SevenNet-l3i5 (machine-learned potential) gives MoTiN in P3m1 (remark: without LO-TO splitting) a top zone-centre optical mode of 542 cm⁻¹.
PBE predicts that M-yttrium orthotantalate in C2/c (remark: doubtful: it includes the strain energy of another functional's geometry) has a relative total energy (P4̄m2 phase taken as zero) of -230.6 meV per atom.
PET-OMat-S (machine-learned potential) gives Ga₄CdAu in Pmn2₁ a ΔHf of -0.04 eV per atom.
optB86b-vdW gives Ge₃Si in P3m1 a calculated bandgap energy of 0.00 eV.
revPBE+D3(BJ) gives Sn₄S₃SeTe₄ in P3m1 (+3.6% [112̄0]/[11̄00] shear strain) a calculated bandgap energy of 0.00 eV.
BLYP gives Ti₃Si in P4₂/n a calculated bandgap energy of 0.00 eV.
PBE predicts that Ba2TiSnSe6 in P4/mmm has a ΔHf of -1.11 eV per atom.
PET-MAD-S 1.6 (machine-learned potential) predicts that BiSnInAg₉ in P3m1 (+2% (0001) biaxial strain, out-of-plane dimension fixed) has an elastic strain energy of 7.151 meV per atom and an average in-plane normal stress (+ tensile, − compressive) of 2.801 GPa.
PBEsol predicts that Ti₂ZrBa₃O₉ in Pmm2 has a me* of 0.71 m_e.
PBE predicts that SnSi7 in Pm (+0.75% biaxial strain in the (100) plane) (remark: without LO-TO splitting) has a top zone-centre optical mode of 482 cm⁻¹.
CHGNet 0.3.0 (machine-learned potential) gives a sheet of C (-1.2% biaxial strain in its plane) an elastic strain energy of 9.138 meV per atom and a mean in-plane stress (σxx + σyy)/2 (negative in compression) of -5.059 N/m.
PET-MAD-S 1.6 (machine-learned potential) gives Al₃InN₃As in P3m1 (biaxially strained by +2% in the (0001) plane) an elastic strain energy of 7.905 meV per atom and an average in-plane normal stress (+ tensile, − compressive) of 4.379 GPa.
PBE predicts that HfGeO4 in Cmmm has a me* of 0.30 m_e.
PBEsol gives AlIn₂P₂As in P3m1 a ΔHf of -0.27 eV per atom.
LDA gives TiSi₃C₄ in P3m1 (-1.5% uniaxial deformation along [112̄0]) a unit-cell edge length a of 3.116 Å, a c of 10.28 Å, a ρ_calc of 3.493 g/cm3, an average nearest-neighbor distance of 1.884 Å, a shortest C nearest-neighbour distance of 1.855 Å and a d_max from C to its first coordination shell of 2.059 Å.
vdW-DF-cx gives NiCo₂Fe₂ in I4mm a density of states within about 0.2 eV of the Fermi energy of 1.266 states/eV per atom, an electron spin polarization in an energy window around EF of -73.18 % and a largest on-site spin moment of 2.583 μB.
PBE gives AlSc₃ in P6₃/mmc a density of states within about 0.2 eV of the Fermi energy of 1.559 states/eV per atom.
PBEsol gives tetragonal La-4310 (biaxially strained by +1.6% in the (001) plane) (remark: doubtful) an electron spin polarization in an energy window around EF of -14.96 % and a largest on-site spin moment of 0.319 μB.
PBEsol predicts that InCo₂CuO₄ in C2/m has a calculated bandgap energy of 0.00 eV.
rev-vdW-DF2 gives MoWSe₂Te₂ in P6̄m2 a unit-cell edge length a of 3.418 Å, a c of 13.55 Å, a ρ_calc of 8.390 g/cm3 and an average nearest-neighbor distance of 2.643 Å.
PBEsol gives IrPtCoRu in P4mm a net spin moment of 0.40 μB/atom.
GW (G₀W₀@PBEsol) predicts that cubic perovskite lanthanum aluminum oxide (biaxially strained by +2% in the (111) plane) has a calculated bandgap energy of 4.67 eV. Measurements on unstrained LaAlO3 (perovskite) find a band gap of 5.6 eV (d-state bandgap).
r2SCAN predicts that a free-standing 2D crystal of Sb₂SeTe₂ (remark: doubtful) has an IP of 5.70 eV.
r²SCAN+D3(BJ) predicts that Ti2P3I3 in Pm has a ρ_calc of 4.538 g/cm3, an average nearest-neighbor distance of 2.514 Å, a unit-cell edge length a of 7.068 Å, a length of lattice vector b of 3.470 Å, a c of 8.641 Å and a cell angle beta (conventional cell) of 100.6 degrees.
BLYP gives ZrAl₂BaO₆ in P4/mmm a directional harmonic mean hole mass ⟨1/mh*⟩⁻¹ of 2.208 m_e.
PBE predicts that GeSi₅N₈ in Pm (+2% (001) biaxial strain, out-of-plane dimension fixed) has a calculated minimum vertical band gap of 3.937 eV.
r2SCAN gives Cs2PdCl6 in Fm-3m a lowest zone-centre optic mode frequency (negative when imaginary) of 52.96 cm⁻¹.
PBEsol predicts that MnTe in I-4m2 has a Hill-averaged shear modulus GH of 9.11 GPa, a VRH Young's modulus of 25.47 GPa, a largest on-site spin moment of 4.023 μB, a Poisson's ratio from the Hill-averaged bulk and shear moduli of 0.397, a longitudinal wave velocity of the polycrystalline aggregate of 3.197 km s⁻¹ and an isotropic aggregate VS of 1.319 km s⁻¹. As measured, MnTe (F-43m) has a Young's modulus of 34 GPa (film, nanoindentation on the). As measured, MnTe (NiAs type, P63/mmc) has an ordered moment of 5 μB (for Mn). As measured, MnTe (hexagonal, P63/mmc) has a longitudinal speed of sound of 3.42 km/s (82 K, in 40 kOe magnetic field) and a transverse speed of sound of 1.83 km/s (81 K, in 40 kOe magnetic field).
MACE-MPA-0 (machine-learned potential) gives TiZr₂N₃ in P3̄m1 (biaxially strained by -1% in the (0001) plane) a V/N of 11.2 Å³ per atom.
PBE gives PtCs₂C₂ in P3̄m1 (remark: doubtful) a me* of 0.35 m_e.
PBE predicts that marcasite iron ditelluride (-1% uniaxial deformation along [010]) (remark: without LO-TO splitting) has a top zone-centre optical mode of 265 cm⁻¹.
MACE-MPA-0 (machine-learned potential) gives CdPbSe₂ in P3m1 a ΔHf of -0.50 eV per atom.